Computed values

With r2SCAN meta-GGA, we obtain for ZrMnIr [No. 74] (+0.75% (001) biaxial strain) a density of states within about 0.2 eV of the Fermi level of 0.830 states/eV per atom and a largest spin moment on one atom of 3.064 μB.
With DFT (PBEsol), we obtain for RuPd$_4$NiSi$_3$ [No. 38] a lattice constant a of 3.625 Å, a lattice constant b of 10.66 Å, a lattice constant c of 6.198 Å, a density of 9.288 g/cm³ and a mean distance to the nearest neighbour of 2.360 Å.
Calculations on half-Heusler ErNiSb [No. 216] (+2% (110) biaxial strain) with MACE-MPA-0 (machine-learned potential) yield an energy relative to the unstrained cell of 9.877 meV/atom and a mean in-plane stress, positive in tension of 3.617 GPa.
With DFT (PBEsol), we obtain for CrAl [No. 129] an elastic Debye temperature of 646.9 K.
Calculations on LaAlS$_3$ [No. 167] with r2SCAN meta-GGA yield a hole mass (harmonic mean over directions) of 0.495 m_e.
With HSE06+D3, we obtain for Mo$_3$Se$_4$Te$_2$ [No. 156] (under 3 GPa pressure) a volume of 21 Å³ per atom.
With DFT (PBEsol), we obtain for NiAl$_4$ [No. 87] (-1.2% (001) biaxial strain) a density of states within about 0.2 eV of the Fermi level of 0.408 states/eV per atom, an energy relative to the unstrained cell of 2.504 meV/atom and a mean in-plane stress, positive in tension of -2.542 GPa.
With DFT-LDA, we obtain for Al4Pb [P-3m1] a computed band gap of 0.0 eV.
Calculations on CdMgO2 [I-42d] with DFT (PBEsol) yield a mean electron effective mass of 0.23 electron masses.
Calculations on a 2D sheet of Sn$_2$GeSe$_6$ (under an in-plane biaxial strain of -1%) with PET-MAD-S 1.6 (machine-learned potential) yield an energy relative to the unstrained cell of 2.358 meV/atom and a mean in-plane stress, positive in tension of -0.943 N/m.
Experimentally, unstrained C14H14N4O6 (P-1) has a volume of 9.12 Å³/atom (100 K, diffraction). Calculations on C$_{14}$H$_{14}$N$_4$O$_6$ [No. 2] (uniaxially strained by -2.4% along [010]) with PET-OMat-S+D3(BJ) (machine-learned potential) yield a volume of 9 Å³ per atom.
Measurements on Mo3Pt (Pm-3n) find a volume of 15.50 Å³/atom (diffraction). With MS1, we obtain for A15 Mo$_3$Pt a volume of 15 Å³ per atom.
Calculations on WTlCl$_6$ [No. 216] with revTPSS yield a density of states within about 0.2 eV of the Fermi level of 1.094 states/eV per atom.
As measured, ZrNi2Si2 (I4/mmm) has a volume of 13.61 Å³/atom (diffraction). With MACE-MPA-0 (machine-learned potential), we obtain for ZrNi$_2$Si$_2$ [No. 139] a volume of 14 Å³ per atom.
Calculations on Ba2BiSbO6 [R-3] with rMS-RPBEl yield a hole mass (harmonic mean over directions) of 0.785 m_e.
Calculations on C4H10 [P21/c] (at 1 GPa) with r²SCAN+D3(BJ) yield a computed smallest direct gap of 7.835 eV.
With SCAN, we obtain for CdAlSbS [R3m] (remark: doubtful: it includes the strain energy of another functional's geometry) a formation energy of -0.5 eV per atom.
With HSE06 hybrid DFT, we obtain for ScPtCuSn [F-43m] (on the lattice of ScPtCuGa) a computed band gap of 0.0 eV.
Calculations on HfSc2Zn3 [P4/mmm] with DFT (PBEsol) yield a lowest optical phonon at the zone centre (negative if imaginary) of 87.50 cm⁻¹.
Calculations on L12 titanium trialuminide [No. 221] (uniaxially strained by -2% along [110]) with DFT-LDA yield a volume of 15 Å³ per atom.
Calculations on Pd$_3$Bi [No. 139] with r2SCAN meta-GGA yield an elastic Debye temperature of 193.1 K.
With HSE06 hybrid DFT, we obtain for NiPd4Se [C2/m] a computed band gap of 0.0 eV.
Calculations on laitakarite (Bi$_4$Se$_3$) (uniaxially strained by +2.4% along [0001]) with r²SCAN+D3(BJ) yield a mean transverse strain of -0.526 %.
Calculations on Pd$_7$Al [No. 225] with GFN1-xTB (tight binding) yield a shear modulus (Hill average) of 23.10 GPa, a Young's modulus (Hill average) of 65.70 GPa, an elastic constant C11 of 158.0 GPa, an elastic constant C12 of 132.3 GPa, an elastic constant C44 of 34.22 GPa and a Poisson's ratio (Hill average) of 0.422.
With WC, we obtain for ordered Mg$_{0.25}$Hg$_{0.5}$Zn$_{0.25}$Se [No. 160] (remark: doubtful: the gap is so narrow that the bands may be inverted) a mean electron effective mass of 0.03 electron masses.
With r2SCAN meta-GGA, we obtain for BaPd3Ni2 [P6/mmm] a formation energy of -0.2 eV per atom.
With HSE06 hybrid DFT, we obtain for CuAgCdSnSe$_2$Te$_2$ [No. 1] a computed smallest direct gap of 0.599 eV.
Calculations on V$_2$ZrTaW$_4$Si$_4$ [No. 38] with r2SCAN meta-GGA yield a formation energy of -0.4 eV per atom.
Measurements on NiO (rock salt, Fm-3m) find an ordered moment of 2 μB (for Ni). Calculations on CsCl-type nickel monoxide with rSCAN (remark: not the ground state) yield a density of states within about 0.2 eV of the Fermi level of 1.010 states/eV per atom, a mean Fermi velocity of 2.068 10⁵ m/s, a spin polarisation near the Fermi level of -100 % and a largest spin moment on one atom of 1.532 μB.
Experimentally, Sr2CuInO3S (P4/nmm) has a = 4.092 Å (powder XRD). With HSE06 hybrid DFT, we obtain for Sr$_2$CuInO$_3$S [No. 129] a lattice constant a of 4.096 Å, a lattice constant c of 15.57 Å, a density of 5.512 g/cm³ and a mean distance to the nearest neighbour of 2.268 Å.
Calculations on TiSi$_4$C$_5$ [No. 160] with GFN1-xTB (tight binding) yield a mean electron effective mass of 1.42 electron masses.
Calculations on Ag5Cu2 [I4/mmm] with DFT-LDA yield a computed band gap of 0.0 eV.